Simulation summary

crystal & space group & system & functional & remark & result & experimental value \\
\hline
CoCuAl3 & #156 & - & EAM (force field) & - & VRH shear modulus G 15.87 GPa; VRH Young's modulus 44.95 GPa; single-crystal elastic constant C11 113.4 GPa; single-crystal elastic constant C12 97.06 GPa; single-crystal elastic constant C13 64.76 GPa; single-crystal elastic constant C33 127.8 GPa & - \\
CaAl2C2 & #164 & - & PET-OMat-S (machine-learned potential) & - & VRH shear modulus G 104.5 GPa; VRH Young's modulus 243.0 GPa; single-crystal elastic constant C11 280.0 GPa; single-crystal elastic constant C12 57.82 GPa; single-crystal elastic constant C13 44.28 GPa; single-crystal elastic constant C33 235.1 GPa & - \\
BeMgZnTe3 & P3m1 & - & PET-OMAD-S (machine-learned potential) & - & VRH shear modulus G 19.86 GPa; VRH Young's modulus 52.00 GPa; single-crystal elastic constant C11 75.00 GPa; single-crystal elastic constant C12 30.22 GPa; single-crystal elastic constant C13 27.17 GPa; single-crystal elastic constant C33 90.39 GPa & - \\
CuAu-ordered Ga0.5In0.5Sb & - & - & PET-OMAD-S (machine-learned potential) & - & VRH shear modulus G 22.72 GPa; VRH Young's modulus 57.87 GPa; single-crystal elastic constant C11 78.05 GPa; single-crystal elastic constant C12 15.51 GPa; single-crystal elastic constant C13 33.04 GPa; single-crystal elastic constant C33 64.51 GPa & - \\
LiInSe2 & #166 & - & PBEsol & - & VRH shear modulus G 30.22 GPa; VRH Young's modulus 74.07 GPa; single-crystal elastic constant C11 103.4 GPa; single-crystal elastic constant C12 29.04 GPa; single-crystal elastic constant C13 21.35 GPa & - \\
SnGe4Si & #119 & - & PET-OMAD-S (machine-learned potential) & - & VRH shear modulus G 32.13 GPa; VRH Young's modulus 82.03 GPa; single-crystal elastic constant C11 109.5 GPa; single-crystal elastic constant C12 27.80 GPa; single-crystal elastic constant C13 45.64 GPa; single-crystal elastic constant C33 92.91 GPa & - \\
KLaO2 & R-3m & - & PET-OMAD-S (machine-learned potential) & - & VRH shear modulus G 69.75 GPa; VRH Young's modulus 169.1 GPa; single-crystal elastic constant C11 207.6 GPa; single-crystal elastic constant C12 48.02 GPa; single-crystal elastic constant C13 22.15 GPa; single-crystal elastic constant C33 284.4 GPa & - \\
Ga2InP3 & #156 & - & PET-OMAD-S (machine-learned potential) & - & VRH shear modulus G 36.49 GPa; VRH Young's modulus 93.62 GPa; single-crystal elastic constant C11 125.8 GPa; single-crystal elastic constant C12 46.29 GPa; single-crystal elastic constant C13 39.77 GPa; single-crystal elastic constant C33 143.8 GPa & - \\
Ir2N & #225 & - & MACE-MPA-0 (machine-learned potential) & doubtful: the cell is unstable against strain in DFT & VRH shear modulus G 90.76 GPa; VRH Young's modulus 250.3 GPa; single-crystal elastic constant C11 730.7 GPa; single-crystal elastic constant C12 151.7 GPa; single-crystal elastic constant C44 30.46 GPa; VRH Poisson's ratio 0.379 & - \\
Sr4SO3 & #221 & - & PBEsol & - & VRH shear modulus G 49.26 GPa; VRH Young's modulus 121.1 GPa; maximum zone-centre vibrational frequency of the computational cell 341.3 cm-1; VRH Poisson's ratio 0.229; longitudinal wave speed cL in a polycrystal 5.559 km/s; transverse acoustic velocity vT in polycrystalline form 3.297 km/s & - \\
CaZn3O4 & #215 & - & rigid-ion Morse (force field) & - & VRH shear modulus G 19.73 GPa; VRH Young's modulus 56.22 GPa; single-crystal elastic constant C11 139.7 GPa; single-crystal elastic constant C12 116.5 GPa; single-crystal elastic constant C44 28.19 GPa; VRH Poisson's ratio 0.425 & - \\
cubic BP & - & - & PBE & - & VRH shear modulus G 162.6 GPa; VRH Young's modulus 365.5 GPa; single-crystal elastic constant C11 340.0 GPa; single-crystal elastic constant C12 73.07 GPa; single-crystal elastic constant C44 185.7 GPa; VRH Poisson's ratio 0.124 & shear modulus = 136 GPa, Young's modulus = 362 GPa (polycrystal, nanoindentation), C11 = 315 GPa (cubic, single crystal, 298 K), C12 = 100 GPa (293 K), C44 = 190 GPa (single crystal, picosecond interferometry at room temperature), Poisson's ratio = 0.19 \\
IrPdSi2 & P4/mmm & - & PET-OMat-S (machine-learned potential) & - & VRH shear modulus G 13.23 GPa; VRH Young's modulus 38.73 GPa; single-crystal elastic constant C11 217.4 GPa; single-crystal elastic constant C12 164.2 GPa; single-crystal elastic constant C13 157.7 GPa; single-crystal elastic constant C33 212.1 GPa & - \\
sphalerite-type CdTe & - & - & PBEsol & - & VRH shear modulus G 14.07 GPa; VRH Young's modulus 37.96 GPa; single-crystal elastic constant C11 53.23 GPa; single-crystal elastic constant C12 36.19 GPa; single-crystal elastic constant C44 19.70 GPa & shear modulus = 13.9 GPa (polycrystal), Young's modulus = 37 GPa (zincblende), C11 = 53.5 GPa (300 K), C12 = 36.5 GPa (single crystal, 293 K, ultrasonic), C44 = 20.4 GPa (cubic) \\
rutile GeO2 & - & +1% biaxial strain parallel to (001) & PBEsol & - & VRH shear modulus G 127.1 GPa; VRH Young's modulus 316.9 GPa; single-crystal elastic constant C11 262.9 GPa; single-crystal elastic constant C12 143.5 GPa; single-crystal elastic constant C13 155.8 GPa & unstrained GeO2 (rutile structure, P42/mnm): shear modulus = 150.8 GPa (298 K, isotropic average), C11 = 337.2 GPa (298 K), C12 = 188.2 GPa (298 K), C13 = 187.4 GPa (298 K); unstrained GeO2 (tetragonal, P42/mnm): Young's modulus = 378 GPa \\
TaSi3C4 & #156 & - & PET-OMAD-S (machine-learned potential) & - & VRH shear modulus G 102.6 GPa; VRH Young's modulus 264.0 GPa; single-crystal elastic constant C11 395.5 GPa; single-crystal elastic constant C12 100.1 GPa; single-crystal elastic constant C13 106.1 GPa; single-crystal elastic constant C33 447.4 GPa & - \\
sylvite (KCl) & - & - & PBEsol & - & VRH shear modulus G 10.16 GPa; VRH Young's modulus 25.90 GPa; single-crystal elastic constant C11 45.12 GPa; single-crystal elastic constant C12 6.15 GPa; single-crystal elastic constant C44 6.37 GPa; VRH Poisson's ratio 0.275 & shear modulus = 10.2 GPa (polycrystal, 99% dense), Young's modulus = 25 GPa (cubic, 293 K, polycrystalline average calculated from single-crystal elastic data), C11 = 40.5 GPa (sylvite, single crystal, 298 K), C12 = 6.6 GPa (single crystal, 300 K, adiabatic), C44 = 6.29 GPa (single crystal, 300 K), Poisson's ratio = 0.276 (rock salt, single crystal, 297 K, Hill average of single-crystal elastic constants, resonance) \\
TaNbN & #156 & - & SevenNet-l3i5 (machine-learned potential) & - & VRH shear modulus G 87.22 GPa; VRH Young's modulus 234.7 GPa; single-crystal elastic constant C11 374.9 GPa; single-crystal elastic constant C12 175.5 GPa; single-crystal elastic constant C13 197.7 GPa; single-crystal elastic constant C33 390.2 GPa & - \\
InAlN2 & R-3m & - & PET-OMAD-S (machine-learned potential) & - & VRH shear modulus G 131.9 GPa; VRH Young's modulus 324.3 GPa; single-crystal elastic constant C11 410.7 GPa; single-crystal elastic constant C12 148.4 GPa; single-crystal elastic constant C13 59.83 GPa; single-crystal elastic constant C33 441.6 GPa & - \\
ordered In0.5Ga0.5N & #115 & - & PBEsol & - & VRH shear modulus G 73.31 GPa; VRH Young's modulus 190.7 GPa; single-crystal elastic constant C11 282.0 GPa; single-crystal elastic constant C12 61.91 GPa; single-crystal elastic constant C13 131.6 GPa & - \\
TiWGe2 & P4mm & - & PET-MAD-S 1.6 (machine-learned potential) & - & VRH shear modulus G 88.76 GPa; VRH Young's modulus 222.3 GPa; single-crystal elastic constant C11 241.3 GPa; single-crystal elastic constant C12 81.63 GPa; single-crystal elastic constant C13 92.45 GPa; single-crystal elastic constant C33 353.6 GPa & - \\
2H-AlN & - & - & LDA & - & VRH shear modulus G 123.8 GPa; VRH Young's modulus 310.8 GPa; single-crystal elastic constant C11 396.8 GPa; single-crystal elastic constant C12 144.9 GPa; single-crystal elastic constant C13 113.1 GPa & shear modulus = 127 GPa (ceramic, hot pressed, 1% porosity), Young's modulus = 300 GPa (wurtzite, ceramic), C11 = 410.5 GPa (single crystal, 300 K), C12 = 140 GPa, C13 = 100 GPa (wurtzite, 300 K) \\
K2IBr & P4/mmm & - & PBEsol & - & VRH shear modulus G 6.89 GPa; VRH Young's modulus 17.65 GPa; maximum zone-centre vibrational frequency of the computational cell 132.4 cm-1; energy of mixing ΔE_mix (reference states: KI and KBr, both in space group Fm-3m) 17.55 meV atom⁻¹; VRH Poisson's ratio 0.281; longitudinal wave speed cL in a polycrystal 2.748 km/s & - \\
SrMgSi & #187 & - & PET-MAD-S 1.6 (machine-learned potential) & - & VRH shear modulus G 25.75 GPa; VRH Young's modulus 62.77 GPa; single-crystal elastic constant C11 93.07 GPa; single-crystal elastic constant C12 31.39 GPa; single-crystal elastic constant C13 15.17 GPa; single-crystal elastic constant C33 48.44 GPa & - \\